DFT results

GGA-PBEsol run on tetragonal ordered Zn0.5Cd0.5Te [P-4m2] finished: elastic constant C13 = 38.18 GPa, elastic constant C33 = 61.72 GPa, elastic constant C44 = 24.28 GPa, Poisson's ratio (Hill average) = 0.325, longitudinal speed of sound in a polycrystal = 3.468 km/s, transverse speed of sound in a polycrystal = 1.764 km/s
PBE0@PBE run on trigonal ordered Cd0.5Zn0.5S [P3m1] finished: computed smallest direct gap = 3.170 eV
GGA-PBEsol run on cubic Ag2GeZn [F-43m] (remark: without LO-TO splitting) finished: highest zone-center phonon = 132 cm-1
PET-OMat-S (machine-learned potential) run on NbRuN [P4/nmm] finished: shear modulus (Hill average) = 149.1 GPa, Young's modulus (Hill average) = 378.5 GPa, elastic constant C11 = 457.9 GPa, elastic constant C12 = 264.4 GPa, elastic constant C13 = 150.5 GPa, elastic constant C33 = 434.1 GPa
GGA-PBEsol run on tetragonal C2HfSi [P-4m2] finished: bulk modulus = 176 GPa
GGA-PBEsol run on cubic B3InN4 [P-43m], +0.75% biaxial strain in the (001) plane finished: hole mass (harmonic mean over directions) = 1.056 m_e, shear modulus (Hill average) = 147.7 GPa, Young's modulus (Hill average) = 374.3 GPa, energy relative to the unstrained cell = 1.230 meV/atom, mean in-plane stress, positive in tension = 3.612 GPa
PET-MAD-S 1.6 (machine-learned potential) run on tetragonal InLuN3Sc [I4mm] finished: lowest optical phonon at the zone centre (negative if imaginary) = 115.3 cm⁻¹, mean lattice thermal conductivity at 300 K = 13.73 W/(m K), lattice thermal conductivity across the c axis at 300 K = 15.31 W/(m K), lattice thermal conductivity along the c axis at 300 K = 10.57 W/(m K), mean lattice thermal conductivity at 300 K with a single isotope of each element = 13.74 W/(m K)
GGA-PBE run on cubic strontium fluoride finished: volume = 16.8 Å³/atom [experiment: volume 16.26 Å³/atom (diffraction)]
GGA-PBE run on Pt [Fm-3m] finished: bulk modulus = 250 GPa [experiment: bulk modulus 282.7 GPa (fcc, 298 K, derived from single-crystal elastic constants)]
PET-OMAD-S (machine-learned potential) run on c-boron nitride finished: Vickers hardness (empirical estimate) = 50.93 GPa, longitudinal speed of sound in a polycrystal = 15.20 km/s, transverse speed of sound in a polycrystal = 9.789 km/s, elastic Debye temperature = 1775 K [experiment: Knoop hardness 4500 kgf/mm² (cubic), longitudinal speed of sound 16420 m/s (zinc blende, average calculated from measured elastic moduli), transverse speed of sound 11200 m/s, or 11.2 km/s (zinc blende, orientational average, inelastic X-ray scattering), Debye temperature 1700 K (zincblende)]
PET-MAD-S 1.6 (machine-learned potential) run on 2H-silicon carbide [P6_3mc], +3% biaxial strain in the (0001) plane, other dimensions held finished: energy relative to the unstrained cell = 31.16 meV/atom, mean in-plane stress, positive in tension = 15.20 GPa
PBEsol+D3(BJ) run on antifluorite potassium telluride finished: computed smallest direct gap = 2.430 eV
PET-OMAD-S (machine-learned potential) run on cubic ordered Sr0.75Ca0.25 [Pm-3m] finished: shear modulus (Hill average) = 6.99 GPa, Young's modulus (Hill average) = 17.77 GPa, highest zone-centre vibration of the computed cell = 124.4 cm⁻¹, energy of mixing from Ca and Sr in the Fm-3m structure = 8.792 meV/atom, Poisson's ratio (Hill average) = 0.271
EAM (force field) run on Nb (niobium), at 8 GPa finished: volume = 17.3 Å³/atom [experiment: Nb (Im-3m) at ambient pressure: volume 18.56 Å³/atom (diffraction)]
GW (G0W0 from PBE) run on tetragonal Al2As3B [I-4m2], -1.5% biaxial strain in the (110) plane finished: computed band gap = 1.32 eV
HSE run on cooperite (platinum(II) sulfide), +1% uniaxial strain along [001] finished: computed band gap = 1.60 eV [experiment: PtS (tetragonal, B17, P42/mmc): band gap 0.64 eV (polycrystal, thermal gap, p-type)]
PET-OMat-S (machine-learned potential) run on tetragonal AlRu2Ti [P4/mmm] finished: volume = 14.1 Å³/atom
rSCAN run on CaSiO3 [R-3c], on the lattice of CaCO3 finished: computed band gap = 4.39 eV
PET-MAD-S 1.6 (machine-learned potential) run on rhombohedral CNVW [R3m] finished: volume = 9.7 Å³/atom
GGA-PBEsol run on alpha′-Ag3In [Pm-3m], at 5 GPa (remark: doubtful) finished: density of states within about 0.2 eV of the Fermi level = 0.281 states/eV per atom
GGA-PBEsol run on Al (aluminum), -0.8% biaxial strain in the (111) plane finished: density of states within about 0.2 eV of the Fermi level = 0.390 states/eV per atom, mean Fermi velocity = 14.96 10⁵ m/s, Drude plasma energy (mean over directions) = 12.40 eV, Drude plasma energy (in the basal plane) = 12.30 eV, Drude plasma energy (along c) = 12.59 eV, resistivity times mean free path, ρλ (mean over directions) = 5.053 10⁻¹⁶ Ω m² [experiment: unstrained Al (Fm-3m): plasma energy 12.5 eV (298 K, intraband Drude strength, optical), plasma energy 12.5 eV (by fitting optical data), plasma energy 14.76 eV (Drude fit to measurements, epsilon infinity taken as 1), product of resistivity and mean free path 7.6 10⁻¹⁶ Ω m² (single crystal, by Fuchs' model, residual resistivity against thickness)]
LDA run on tetragonal AgAl3 [P4/mmm] finished: formation energy = -0.04 eV/atom
GGA-PBEsol run on rhombohedral As2BGa [R3m] (remark: doubtful: the gap is so narrow that the bands may be inverted) finished: hole mass (harmonic mean over directions) = 0.139 m_e
PBE+D3(BJ) run on orthorhombic silicon disulfide, -2.4% biaxial strain in the (100) plane finished: shear modulus (Hill average) = 8.66 GPa, Young's modulus (Hill average) = 22.62 GPa, energy relative to the unstrained cell = 7.022 meV/atom, mean in-plane stress, positive in tension = -1.893 GPa, Poisson's ratio (Hill average) = 0.307
optB88-vdW run on cubic CaTl [Pm-3m], on the lattice of CaHg (remark: doubtful) finished: mean Fermi velocity = 9.344 10⁵ m/s
LDA run on tetragonal CuMo2Ru [P4mm] (remark: doubtful: it includes the strain energy of another functional's geometry) finished: formation energy = 0.26 eV/atom
GGA-PBEsol run on Ir (iridium), at 7.5 GPa finished: electron-phonon coupling constant λ = 0.376, electrons' mean free path at 300 K = 9.925 nm [experiment: Ir (Fm-3m) at ambient pressure: electron–phonon coupling constant 0.34 (by McMillan's formula, from Tc and Debye temperature with mu* = 0.13)]
GW (G0W0 from PBE) run on zinc-blende boron phosphide, +1.12% shear strain between [110] and [001] finished: computed band gap = 1.86 eV [experiment: unstrained BP (adamantine, F-43m): band gap 2.0 eV (300 K)]
r²SCAN run on BaCu2S2 [I4/mmm] finished: volume = 19.1 Å³/atom [experiment: BaCu2S2 (Pnma): volume 19.67 Å³/atom (diffraction)]
GGA-PBE run on GaAs (gallium arsenide), -3% biaxial strain in the (111) plane finished: electron effective mass = 0.02 m_e [experiment: unstrained GaAs (zincblende, F-43m): electron mass 0.07 m_e]
r²SCAN run on HfWNbC3 [P3m1] finished: volume = 11.3 Å³/atom
GGA-PBEsol run on zircon-type lutetium orthovanadate [I4_1/amd] finished: computed smallest direct gap = 2.875 eV [experiment: optical gap 3.76 eV (at an unstated temperature, by optical absorption, on a single crystal)]